Simulation summary

When chalcopyrite cadmium tin phosphide is calculated with r²SCANh, the calculated least direct gap is 1.28 eV, the calculated band gap with spin-orbit coupling is 1.28 eV, the density is 4.80 g/cm³ and the energy above competing phases is -27 meV/atom. When CdSnP2 (I-42d) is measured, the band gap is 1.23 eV (77 K, direct, A transition, photoluminescence), the band gap is 1.17 eV and the density is 4.85 g/cm³ (chalcopyrite, 298 K, X-ray).

We ran DFT-HSE06 on monoclinic calcium gallate and found that its calculated least direct gap is 4.87 eV, its density is 4.32 g/cm³ and its energy above competing phases is 3 meV/atom.

When Cs2NaSbCl6 double perovskite in Fm-3m is calculated with DFT-HSE06, the calculated least direct gap is 4.07 eV.

We ran DFT-HSE06 on AsPO₅ in P2₁2₁2₁, orthorhombic and found that its calculated least direct gap is 4.50 eV, its calculated band gap with spin-orbit coupling is 4.50 eV, its density is 3.91 g/cm³ and its energy above competing phases is -64 meV/atom.

We ran HSE06+D3 on chalcopyrite SnMgAs₂ in I4̄2d, tetragonal and found that its calculated least direct gap is 1.47 eV, its density is 4.60 g/cm³ and its energy above competing phases is 19 meV/atom.

When In₂CuPS₂ in I4̄m2, tetragonal is calculated with DFT-HSE06, the calculated least direct gap is 1.04 eV, the calculated band gap with spin-orbit coupling is 1.04 eV, the density is 4.69 g/cm³ and the energy above competing phases is 15 meV/atom.

When BiAsTe₃ in R3m, rhombohedral is calculated with HSE06+D3, the calculated least direct gap is 0.51 eV, the density is 7.63 g/cm³ and the energy above competing phases is 28 meV/atom.

When AgCuZnSiTe4 in I-4 is calculated with DFT-r2SCAN, the calculated least direct gap is 0.45 eV.